DFT results

PBE run on PtV5 (P-3m1, No. 164) finished: mass density = 9.12 g/cm³, ΔE vs. competing phases = 50 meV atom⁻¹, energy of cohesion = 5.67 eV/atom, electronic density of states at the Fermi level N(E_F) = 0.69 per eV per atom
r2SCAN run on CdBa2As2 (Cmc21, No. 36) finished: net magnetic moment μ = 0.00 μB per atom
r2SCAN run on CdSO4 (Cmcm) finished: volume per atom = 12.2 Å³ per atom; vs observed: CdSO4 (Pmn21): volume 12.12 Å³/atom (diffraction)
PBE run on Cr2MgGe2 (I4/mmm, No. 139) finished: maximum local moment m_max = 2.05 μB, saturation magnetization = 0.00 T, absolute value of the spin polarization at E_F = 0.0 %, energy gain of the FM state over the most stable alternative spin configuration = -104 meV per magnetic atom
VASP (PBE, initial state) run on F–Si–NH–Si–OH dimer at ε = −1% finished: O 1s binding energy shift = -0.61 eV, left-atom Si 2p core level shift = 1.04 eV
r2SCAN run on Y2B2Br (P-6m2) finished: volume per atom = 16.7 Å³ per atom
r2SCAN run on fcc gold, (2 1 1) surface finished: electron work function = 5.08 eV; vs observed: Au (fcc, Fm-3m): work function 5.22 eV (293 K, photoelectric)
r2SCAN run on Sn2Nb4MgGe (I4/mcm, No. 140) finished: volume per atom = 18.4 Å³ per atom
r2SCAN run on Rb2TiF6 (P-3m1) finished: E_form = -3.55 eV/atom
r2SCAN run on Mg7(HPO4)4(PO4)2 (P-1) finished: net magnetic moment μ = 0.00 μB per atom
r2SCAN run on SnNi2Dy2 (Immm, No. 71) (remark: 4f moments left out) finished: net magnetic moment μ = 0.00 μB per atom
Our DFT code (LDA) run on CN-terminated Si-face 3C-SiC(111) under −3% strain (remark: counted from the hydrogen-terminated face) finished: induced surface stress = -3.36 N/m
r2SCAN run on RhCuSn (P63/mmc) finished: volume per atom = 15.2 Å³ per atom
Our DFT code (LDA) run on La/H/3-layer ZnS/GaP(110) heterostructure finished: electron Schottky barrier = 0.872 eV, common logarithm of the midgap density of states (DOS) = 13.00 per eV and cm², interface separation work (W_sep) = 1.54 J/m2
r2SCAN+rVV10 run on Li2PdCl6 (P-1) finished: E_form = -1.29 eV/atom
r2SCAN run on PdMg4O6 (C2/m, No. 12) finished: E_form = -2.31 eV/atom
r2SCAN+rVV10 run on W2O3Se5 (Cc, No. 9) finished: net magnetic moment μ = 0.00 μB per atom
r2SCAN+rVV10 run on CuY2O2I3 (Pm, No. 6) finished: computed bandgap = 1.41 eV
r2SCAN+rVV10 run on actinium oxyiodide (P4/nmm, No. 129), (0 0 1) surface finished: γ_surf = 0.14 J/m2
PBEsol run on Mo2SbS2 (P21/m, No. 11) finished: net magnetic moment μ = 0.00 μB per atom
r2SCAN+rVV10 run on Cs2Nb2O5S (P-1) finished: computed bandgap = 3.30 eV
r2SCAN run on Ba2CaPd2 (R-3), (21-31) surface finished: electron work function = 2.23 eV
VASP (PBEsol with hybrid band edges) run on Ge, doped with 10^19.91 cm⁻³ Ga, grown at 760 °C with 10^−1 bar of hydrogen, annealed at 300 °C (remark: in holes, at the solubility limit) finished: log₁₀ of the upper limit on doping in cm⁻³ = 20.55
Our DFT code (r2SCAN) run on BP grown at 1100 °C (anion share 0.4) with Be at a doping level of 10^19.55 cm⁻³ finished: log₁₀(p/cm⁻³) = 19.55, acceptor binding energy = 0.0727 eV, supersaturation (μ − μ_sat) = 0.146 eV